Simulation summary

With PBEsol, we obtain for ordered Zn0.25Cd0.75Se (P-43m, #215) a calculated band gap Eg of 0.6 eV.
Calculations on Sr2SeH2 (I4/mmm, #139) ([110], [001] shear strain component = +4.5%) with optB88-vdW yield a calculated band gap Eg of 2.3 eV.
In the lab, Cu2InGaSe2S2 (alloy, I-42d) shows a band gap of 1.56 eV (nanostructure, 295 K, optical absorption). With PBEsol, we obtain for Cu2InGaSe2S2 (Fmm2) (-0.75% uniaxial strain along [010]) (remark: doubtful: the gap is so narrow that the bands may be crossed or inverted) a calculated band gap Eg of 0.1 eV.
Calculations on Y2CBr2 (R-3m, #166) with rMGGAC yield a calculated band gap Eg of 1.3 eV.
Calculations on PbMg3TeSSe2 (Cm) with HSEsol yield a calculated band gap Eg of 2.4 eV.
Measurements on MoTe2 (P63/mmc) find a band gap of 1.0 eV (2H, indirect, bulk). Calculations on 2H-molybdenum ditelluride with HSE06 yield a calculated band gap Eg of 1.2 eV.
With HSE06, we obtain for BiAlBa2O6 (Fm-3m, #225) a calculated band gap Eg of 1.5 eV.
With HSE06, we obtain for Ag3Zr (P63/mmc, #194) a calculated band gap Eg of 0.0 eV.
Calculations on In2Al2PAs3 (P3m1) (+1.2% biaxial strain in the (10-10) plane) with GLLB-SC yield a calculated band gap Eg of 1.3 eV.
With DD-r2SCANH, we obtain for Li3PS3 (R3m, #160) a calculated band gap Eg of 4.0 eV.
With PBEsol+U, we obtain for Li3UO4 (I4/mmm) (+3% uniaxial strain along [100]) a calculated band gap Eg of 3.1 eV.
Calculations on IrNaS2 (R-3m, #166) with PBEsol yield a calculated band gap Eg of 0.9 eV.